Calculated properties

Within EAM (force field), L12 Au3Pt (under uniaxial strain of +0.5% in the [111] direction) is found to have a volume of 17 Å³/atom.

Within PET-MAD-S 1.6 (machine-learned potential), In4NSb3 (Cm) is found to have a volume of 29 Å³/atom.

ordered RuGe0.25Si0.75 (R3) (under uniaxial strain of -1.5% in the [0001] direction) was studied in PBE, where its volume equals 14 Å³/atom.

Within PBE+D3(BJ), γ-GaSe (+3% equibiaxial strain in (0001)) is found to have a volume of 25 Å³/atom. In the lab, unstrained GaSe (P63/mmc) shows a volume of 24.13 Å³/atom (diffraction).